Ba3GaO in Pm-3m by optB88-vdW -> mean atomic volume 31.6 Å^3/atom
GaInNSb in P21/m by optB86b-vdW (remark: doubtful: it includes the strain energy of another functional's geometry) -> formation enthalpy 0.05 eV per atom
BaGa4La in P6/mmm by DFT-r2SCAN -> c-axis resistivity scaling figure of merit (ρ_0λ) 590.1 10⁻¹⁶ Ω m²
Cd3Hg2S8Zn3 in P3m1, -1% biaxial strain in the (0001) plane by DFT-r2SCAN -> computed band gap 0.96 eV
NaLaBi2O6 in R3 by SevenNet-0 (machine-learned potential) -> G_Hill 33.04 GPa, Hill-averaged Young's modulus 86.31 GPa, elastic constant C11 140.1 GPa, elastic constant C12 70.51 GPa, elastic constant C13 51.84 GPa, elastic constant C33 78.92 GPa
RhTi3Zn2 in P4mm by DFT-r2SCAN -> computed band gap 0.00 eV
Cl4GeSi in Pmn21, +1% biaxial strain in the (100) plane by mTASK -> computed direct band gap 3.236 eV
8H-SZn, +1.6% biaxial strain in the (11-20) plane by vdW-DF-C09 -> energy difference ΔE with respect to the unstrained lattice 4.460 meV per atom, mean in-plane normal stress in the tension-positive convention 2.186 GPa
w-BN in P63mc by DFT-r2SCAN -> lowest q = 0 optical phonon frequency ν_opt (minus sign if imaginary) 485.8 cm^-1, isotropic average of the lattice thermal conductivity tensor at room temperature 659.7 W/(m K), 300 K lattice thermal conductivity (LTC) transverse to the c axis 676.7 W/(m K), c-axis lattice thermal conductivity at room temperature 625.8 W/(m K), isotropic average of the lattice thermal conductivity tensor at room temperature in the absence of isotopic disorder 1305 W/(m K); vs experiment: BN (cubic, F-43m): thermal conductivity 6 W/(cm K) (polycrystal); BN (hexagonal, P63/mmc): thermal conductivity 3 W/(m K) (along c, approximate value); BN (phase not stated): thermal conductivity 390 W/(m K) (polycrystal, in the basal plane, 300 K, pyrolytic, 4.4% porosity)
CO6Sr2W in P-1 by DFT-PBEsol -> formation enthalpy -1.72 eV per atom
CN4Nb2Ta3 in P-6m2 by DFT-r2SCAN -> ⟨d_NN⟩ 2.217 Å, a-axis length 2.962 Å, cell parameter along the c axis 14.38 Å, mean Nb-site bond distance (CN = 6) 2.251 Å
Mg2PbSe4Sn in Pmm2 by DFT-r2SCAN -> hole eff. mass (directional harmonic avg.) 0.351 m0
O3W in P-421m, -2.25% biaxial strain in the (100) plane by rVV10 -> mean atomic volume 13.9 Å^3/atom; vs experiment: unstrained O3W (P21/c): volume 13.22 Å³/atom (diffraction)
MgO3Zn2 in P-3m1 by PBEsol on HSE06 bands + SOC -> spherically averaged electron mobility μ_n (300 K) 266.8 cm²/(V s), μ_n (⊥ c, T = 300 K) 259.1 cm²/(V s), μ_e along c at room temperature 282.4 cm²/(V s)
Ca2LiNTe in P4/mmm by DFT-HSE06 -> computed band gap 1.34 eV
high-pressure δ-O5V2 by PBE0 -> mean atomic volume 10.2 Å^3/atom; vs experiment: O5V2 (Pmmn): volume 12.65 Å³/atom (diffraction)
Cu5Si in P-62m, -2% uniaxial strain along [11-20] by DFT-PBEsol -> lowest q = 0 optical phonon frequency ν_opt (minus sign if imaginary) 113.5 cm^-1
Co3Mn4Ni in P4/mmm by MACE-MPA-0 (machine-learned potential) (remark: without LO-TO splitting) -> highest-frequency Γ mode without LO–TO splitting 259 cm^-1
F5GaNa2 in P4/mmm by DFT-HSE06 -> effective mass of electrons 0.58 m0
Al3As2GaP2 in Pmm2, at 6 GPa by PET-MAD-S 1.6 (machine-learned potential) -> isotropic average of the lattice thermal conductivity tensor at room temperature 41.54 W/(m K), isotropic average of the lattice thermal conductivity tensor at room temperature in the absence of isotopic disorder 42.03 W/(m K)
N4TiW3 in P3m1 by PET-OMat-S (machine-learned potential) -> formation enthalpy -0.44 eV per atom
HfNbSn in I4mm by DFT-PBEsol -> elastic constant C13 93.44 GPa, elastic constant C33 250.2 GPa, elastic constant C44 87.17 GPa, directionally averaged bare plasma frequency 3.134 eV, bare in-plane plasma frequency ω_p,ab 2.849 eV, c-axis Drude plasma frequency 3.637 eV
PdPt3Si4Ti2Zr2 in Fmm2 by DFT-HSE06 -> formation enthalpy -1.07 eV per atom
HfN6Y4Zr in C2/m, -1.2% biaxial strain in the (001) plane by DFT-r2SCAN -> a-axis length 5.759 Å, b-axis lattice constant 10.02 Å, cell parameter along the c axis 5.854 Å, crystallographic density D_x 7.397 g/cm³, ⟨d_NN⟩ 2.315 Å, distance from nitrogen to the closest atom in its first coordination shell 2.267 Å
CdO4Sn2Zn in Pm by DFT-PBEsol -> mean atomic volume 15.2 Å^3/atom
wurtzite GaN in P63mc, +2.4% uniaxial strain along [11-20], other dimensions held by GW (G₀W₀@PBEsol) (remark: doubtful: the result may have an error that comes from the set-up or the analysis) -> computed direct band gap 2.802 eV; vs experiment: unstrained GaN (P63mc): band gap 3.36 eV (bulk)
CTaTi3 in Pm-3m by MACE-MPA-0 (machine-learned potential) -> B_0 151 GPa
Au2Na4PSb in Amm2 by HISS -> lowest q = 0 optical phonon frequency ν_opt (minus sign if imaginary) 44.43 cm^-1
HgZnCdSe3 in Cc, -1% uniaxial strain along [010] by DFT-PBEsol (remark: without LO-TO splitting) -> highest-frequency Γ mode without LO–TO splitting 212 cm^-1
EuGe2-type BaSi2 by r²SCAN+D3(BJ) -> N(E) within ~0.2 eV of E_F 0.299 states/eV per atom, average Fermi velocity 5.787 10⁵ m/s
AuCu2In in P4/mmm by DFT (LDA) -> mean atomic volume 14.6 Å^3/atom
CoInSc2 in P4/mmm, -0.5% biaxial strain in the (100) plane by DFT-r2SCAN -> mean atomic volume 19.0 Å^3/atom